Simulation summary

CaRhNiSi2 in I-4m2, ε_[110] = +2.4%, uniaxial / PBEsol / cell volume per atom 15.7 A^3/atom
Li3VO4 in I-42m / AM05 / cell volume per atom 10.8 A^3/atom [experiment: Li3VO4 (Pmn21): volume 10.65 Å³/atom (diffraction)]